[an estimate of Ce³⁺'s light (PBEsol ΔSCF and a learned potential's force constants)] orthorhombic LuNaCl4 (Pbcn): estimated Stokes shift for trivalent cerium = 0.15 eV, estimated FWHM of each of the two Ce³⁺ emission bands at 300 K = 151 meV
[an estimate of Ce³⁺'s light (PBEsol ΔSCF and a learned potential's force constants)] cubic Sc5Gd3O12 (Ia-3d): estimated Stokes shift for trivalent cerium = 0.22 eV, estimated FWHM of each of the two Ce³⁺ emission bands at 300 K = 198 meV
[an estimate of Ce³⁺'s light (PBEsol ΔSCF and a learned potential's force constants)] rhombohedral sodium gadolinium sulfide (NaGdS2) (R-3m): estimated Stokes shift for trivalent cerium = 0.23 eV, estimated FWHM of each of the two Ce³⁺ emission bands at 300 K = 191 meV
[an estimate of Ce³⁺'s light (PBEsol ΔSCF and a learned potential's force constants)] rhombohedral barium magnesium carbonate (BaMg(CO3)2) (R-3c): estimated Stokes shift for trivalent cerium = 0.28 eV, estimated FWHM of each of the two Ce³⁺ emission bands at 300 K = 212 meV
[an estimate of Ce³⁺'s light (r2SCAN+U ΔSCF and a learned potential's force constants)] Li3GdI3Br3 (Cm): estimated Stokes shift for trivalent cerium = 0.11 eV, estimated FWHM of each of the two Ce³⁺ emission bands at 300 K = 126 meV
[an estimate of Ce³⁺'s light (r2SCAN+U ΔSCF and a learned potential's force constants)] YAG (YAG): estimated Stokes shift for trivalent cerium = 0.27 eV, estimated FWHM of each of the two Ce³⁺ emission bands at 300 K = 225 meV
[an estimate of Ce³⁺'s light (r2SCAN+U ΔSCF and a learned potential's force constants)] rhombohedral TaBa3NaO6 (R-3c): estimated Stokes shift for trivalent cerium = 0.37 eV, estimated FWHM of each of the two Ce³⁺ emission bands at 300 K = 244 meV
[an estimate of Ce³⁺'s light (r2SCAN+U ΔSCF and a learned potential's force constants)] LuYO3 (P3m1): estimated Stokes shift for trivalent cerium = 0.26 eV, estimated FWHM of each of the two Ce³⁺ emission bands at 300 K = 209 meV
[an estimate of Ce³⁺'s light (r2SCAN+U ΔSCF and a learned potential's force constants)] Ba2LaSbO6 (R-3): estimated Stokes shift for trivalent cerium = 0.23 eV, estimated FWHM of each of the two Ce³⁺ emission bands at 300 K = 204 meV
[an estimate of Ce³⁺'s light (r2SCAN+U ΔSCF and a learned potential's force constants)] rhombohedral GdK3I3Br3 (R3): estimated Stokes shift for trivalent cerium = 0.10 eV, estimated FWHM of each of the two Ce³⁺ emission bands at 300 K = 118 meV
[an estimate of Ce³⁺'s light (r2SCAN+U ΔSCF and a learned potential's force constants)] tetragonal AlSr2O3Br (P4/nmm): estimated Stokes shift for trivalent cerium = 0.18 eV, estimated FWHM of each of the two Ce³⁺ emission bands at 300 K = 166 meV
[an estimate of Ce³⁺'s light (r2SCAN+U ΔSCF and a learned potential's force constants)] N-melilite (Y2Si3O3N4): estimated Stokes shift for trivalent cerium = 0.23 eV, estimated FWHM of each of the two Ce³⁺ emission bands at 300 K = 207 meV